Simulation summary

B1 indium(III) nitride | PET-MAD-S 1.6 (machine-learned potential) | incompressibility: 187 GPa; vs measured: bulk modulus 170 GPa (rocksalt)
TaSTe (I-4m2, #119), V_{Te} (q = 0) center, 24-atom cell, from the pure elements | PET-OMat-S (machine-learned potential) | formation energy: 1.26 eV
thenardite (Na2SO4) (Fddd), F substituting for O, 1 in 16 | HSE06+D3(BJ) | calculated largest gap near E_F: 3.009 eV | calculated occupied-unoccupied gap: 2.814 eV | net μ_spin per cell: 1 μ_B | largest local spin magnetic moment μ_spin: 0.136 μ_B
copper indium diselenide (CuInSe2) (Pmn21, #31), (100) face, 4.1 Å film | HSE06 hybrid DFT | ionization energy: 5.60 eV; vs measured: CuInSe2 (I-42d): ionisation energy 5.65 eV (single crystal, (011) face, photoelectron spectroscopy)
Cu2CdSiSe4 (I-4, #82) | DFT (PBEsol) | cell length a: 5.612 Å | cell parameter along the c axis: 11.22 Å
orthorhombic germanium monoselenide, nanosheet, 1 layer | LAK | electron affinity χ: 3.08 eV; vs measured: GeSe (Pnma): electron affinity 4.27 eV (ionisation energy less the band gap)
rock-salt InP (Fm-3m) | DFT (PBEsol) | cell length a: 5.456 Å
Cd3Zn3TeS2Se3 (P31m), neutral Te-on-Se antisite, 36-atom cell, from the pure elements | vdW-DF-C09 (remark: doubtful: it includes the strain energy of another functional's geometry) | formation energy: 0.37 eV